DFT results

Compound  Space group  Case  Theory  Remark  Highest zone-center phonon frequency [cm-1]  measured
Be2Hg2STe3  Pmm2  -  PET-MAD-S 1.6 (machine-learned potential)  without LO-TO splitting  476  -
Sr2AlNbO6  Fm-3m  +2% biaxial strain in the (001) plane  DFT (PBEsol)  without LO-TO splitting  817  -
Mn2GeS4  I-42m  -  DFT (PBEsol)  without LO-TO splitting  359  -
tetragonal RbNa2TaSe4  I-42m  -  DFT (r2SCAN)  without LO-TO splitting  274  -
tetragonal TiCuGe  P4/nmm  -  SevenNet-l3i5 (machine-learned potential)  without LO-TO splitting  261  -
monoclinic Ag2HgCl2Br2  C2  +1.12% shear strain between [001] and [010]  DFT (r2SCAN)  without LO-TO splitting  217  -
trigonal Cd3HgZn2Te6  P3m1  at 0.5 GPa  DFT (PBEsol)  without LO-TO splitting  190  -
D022 TaPt3  I4/mmm  -  DFT (r2SCAN)  without LO-TO splitting  169  -
cubic ZnTiF6  Fm-3m  -  DFT (PBEsol)  without LO-TO splitting  670  -
tetragonal ordered Mg0.25Cd0.5Hg0.25S  I-42m  -  DFT (PBEsol)  without LO-TO splitting  342  -
monoclinic ordered LuAl0.5In0.5O3  P21/c  -  MACE-MPA-0+D3(BJ) (machine-learned potential)  without LO-TO splitting  656  -
rhombohedral ordered Bi2Se0.5Te2.5  R-3m  -1.6% uniaxial strain along [1-100]  r2SCAN+rVV10  without LO-TO splitting  155  -
calcite-type ZnCO3  -  -  DFT (PBEsol)  without LO-TO splitting  1402  highest zone-centre phonon 1408 cm⁻¹ (powder, Raman)
tetragonal B2PAs  P-4m2  -  DFT (PBEsol)  without LO-TO splitting  756  -
BaPtGa  P-6m2  -  PET-MAD-S 1.6 (machine-learned potential)  without LO-TO splitting  189  -
BaHfV2O8  P-3m1  +1% biaxial strain in the (10-10) plane  DFT (PBEsol)  without LO-TO splitting  970  -
orthorhombic TiRhAl4  Cmmm  -  SevenNet-l3i5 (machine-learned potential)  without LO-TO splitting  373  -
SrIrCuZn  R3m  -  DFT (r2SCAN)  without LO-TO splitting  239  -
tetragonal ordered HgS0.2Se0.8  I-4  -  PET-OMat-S (machine-learned potential)  without LO-TO splitting  220  -
cubic TaIrSi  F-43m  -0.75% biaxial strain in the (001) plane  DFT (r2SCAN)  without LO-TO splitting  295  -
hexagonal Ti3Mo3Ge2Si  P-62m  +1% uniaxial strain along [0001]  DFT (r2SCAN)  without LO-TO splitting  448  -
tetragonal In5N4Sb  I-4  -  DFT (r2SCAN)  without LO-TO splitting  525  -
tetragonal Cs2SeI4  I4/mmm  +1.2% biaxial strain in the (001) plane  optB88-vdW  without LO-TO splitting  140  -
monoclinic In5GaAsPSb4  Cm  +0.5% uniaxial strain along [100]  PET-MAD-S 1.6 (machine-learned potential)  without LO-TO splitting  290  -